Computed values

We ran SevenNet-0 (machine-learned potential) on cubic ordered Al0.75In0.25P [#215] and found that its volume is 22.1 Å³/atom.

Experiment gives SiO2 (P41212) a volume of 14.11 Å³/atom (10 K, diffraction). We ran Tersoff (force field) on α-cristobalite SiO2 [P41212] and found that its volume is 15.3 Å³/atom.